H4 Lu3 Mg1 [P4/mmm]
functional: r²SCAN
D_calc: 7.98 g/cc
E_hull (compound itself excluded from the hull): 16 meV per atom
cohesive energy (E_coh): 3.57 eV/atom
DOS(EF): 0.30 per eV per atom

Cr1 I1 Mn1 Te2 [Pnma]
functional: r²SCAN
volume: 28.5 Å3/atom

titanium disulfide [Pbcn]
functional: GGA-PBE
magnetization M: 0.00 μB per atom

Ba2 Fe1 O6 Sb1 [R-3m]
functional: r²SCAN
maximum local moment m_max: 3.94 μ_B
magnetic polarization J: 0.00 T
energy of the lowest non-ferromagnetic order relative to the ferromagnetic state: -26 meV per magnetic atom

barium yttrium tantalate [Fm-3m], compare: mixture
functional: RPBE
volume calculated with the RPBE functional: 15.81 Å3/atom
RPBE formation energy: -2.994 eV/atom

nickel disulfide [P2₁/c], no spin
functional: r²SCAN+rVV10
E_f: -0.35 eV/atom
experiment: NiS2 (Pa-3): formation enthalpy = -124.9 kJ/mol (298 K)

SiO2 [I-43m]
functional: GGA-PBE
E_f: -2.78 eV/atom
experiment: SiO2 (α-quartz): formation enthalpy = -910.7 kJ/mol (298 K, assessed for consistency with phase equilibria)

Cs3 Ir1 O2 [P4₂/mnm]
functional: r²SCAN
remark: the magnetic order is undecided
maximum local moment m_max: 0.85 μ_B
magnetic polarization J: 0.13 T
energy of the lowest non-ferromagnetic order relative to the ferromagnetic state: 0.0 meV per magnetic atom

B2 Fe2 Mn1 Ni1 [Fmm2]
functional: r²SCAN
E_f: -0.26 eV/atom

Cu1 K1 Se1 [P4/nmm], no spin
functional: r²SCAN
volume: 22.8 Å3/atom
experiment: Cu1 K1 Se1 (P63/mmc): volume = 24.06 Å³/atom (diffraction)

MnCoP2 [Pmn21]
functional: r²SCAN
remark: the magnetic order is undecided
magnetization M: 0.00 μB per atom

Cl2 I1 N3 Sr6 [P-3m1]
functional: r²SCAN
magnetization M: 0.00 μB per atom

B1 Fe1 Ni1 O4 [Pnma]
functional: r²SCAN
E_f: -1.89 eV/atom

Ba1 Fe2 Se4 [Cccm]
functional: r²SCAN
volume: 28.2 Å3/atom

Cu4O3 [I41/amd]
functional: r²SCAN
E_f: -0.65 eV/atom

lutetium bromide [P6₃/mmc]
functional: HSE06+D3
E_f: -1.91 eV/atom

Cl5 Mn4 N1 [I-4]
functional: r²SCAN+U
D_calc: 2.65 g/cc
E_hull (compound itself excluded from the hull): 120 meV per atom

NdNiGa [P-62m]
functional: GGA-PBE
remark: 4f moments left out
magnetization M: 0.00 μB per atom

CrB-type strontium monogermanide
functional: GGA-PBE
volume: 29.3 Å3/atom
experiment: volume = 28.46 Å³/atom (diffraction)

Sb2 Te5 Tl4 [R-3m]
functional: r²SCAN+rVV10
E_f: -0.23 eV/atom

Cd1 Mn2 O1 Se2 [I-4m2]
functional: r²SCAN+rVV10
maximum altermagnetic spin splitting: 0.75 eV
mean altermagnetic spin-splitting energy ⟨ΔE⟩: 0.283 eV
altermagnetic (AM) stabilisation energy ΔE = min(E_non-AM) − min(EAM): 2.3 meV per magnetic atom

AgPa(BO3)2 [R-3], start: r²SCAN
functional: G₀W₀@r²SCAN
smallest direct quasiparticle gap from G0W0 on top of r2SCAN: 5.61 eV
difference between the direct and fundamental band gaps (G0W0 from r2SCAN): 0.12 eV

Bi2 Te3 Y4 [P-3m1]
functional: HSE
calculated bandgap: 0.34 eV

Cs1 F6 Lu1 Pb1 [Pc]
functional: GGA-PBE
magnetization M: 0.00 μB per atom

Ge1 K3 Li1 O4 [C2]
functional: r²SCAN
magnetization M: 0.00 μB per atom

Ce2Ir5B2 [R-3m]
functional: the free ion's multiplets
effective magnetic moment of the free f ion at room temperature: 2.6 μ_B

Cs1 O6 Pb3 [P-31m]
functional: r²SCAN
volume: 22.6 Å3/atom

N1 Ti3 [Imma]
functional: r²SCAN
E_f: -1.02 eV/atom

zinc phosphorus triselenide [R-3]
functional: a fit to the RPA's screening (on r²SCAN's bands)
inverse range of the dielectric screening: 1.22 Å⁻¹

Gd2 O7 Os1 [P2₁]
functional: r²SCAN
D_calc: 6.73 g/cc
cohesive energy (E_coh): 5.93 eV/atom

NaCuBe2As2 [P4/nmm]
functional: HSEsol
E_f: -0.30 eV/atom

As2 Gd1 Pd3 [C2/m]
functional: r²SCAN
remark: the magnetic order is undecided
maximum local moment m_max: 7.07 μ_B
magnetic polarization J: 0.00 T
Fermi-level spin polarization magnitude: 0.0 %
energy of the lowest non-ferromagnetic order relative to the ferromagnetic state: -2 meV per magnetic atom